DFT results

We ran r2SCAN meta-GGA on tetragonal Cu1 Pt3 Si4 Y2 in P-4m2 and found that its mean Bader charge (Y) is 1.80 e, its mean Bader charge (Pt) is -2.18 e, its mean Bader charge (Cu) is -0.19 e and its mean Bader charge (Si) is 0.78 e. When hexagonal Ba1 Li4 in P6_3/mmc is calculated with r2SCAN meta-GGA, the volume is 30.8 Å³ per atom. Experiment gives Ba1 Li4 (P63/mmc) a volume of 30.88 Å³/atom (293 K, diffraction). When monoclinic Ca5 S6 Sr1 in C2/m is calculated with r2SCAN meta-GGA, the bulk over shear modulus is 1.44, the longitudinal sound speed is 6.41 km/s, the transverse sound speed is 3.85 km/s, the mean sound speed is 4.26 km/s, the Debye temperature is 440 K and the minimum lattice thermal conductivity is 0.95 W/(m K). We ran HSE06 hybrid DFT on trigonal Br6 Ce1 Mg1 Rb1 in P-31c and found that its calculated band gap is 4.81 eV.